## Cu₂TiO₃ [P6₃/mmc], no spin
HSE results
atomic volume: 25.8 Å^3/atom

## cubic antiperovskite Ni₃ZnN
r²SCAN results
atomic volume: 10.3 Å^3/atom

## Ca₃TeO₆ [P2₁/c]
r²SCAN results
atomic volume: 13.0 Å^3/atom

## chalcopyrite ZnGeP₂ [I4̄2d]
HSE06+D3 results
atomic volume: 19.4 Å^3/atom
expt.: volume = 20.05 Å³/atom (diffraction)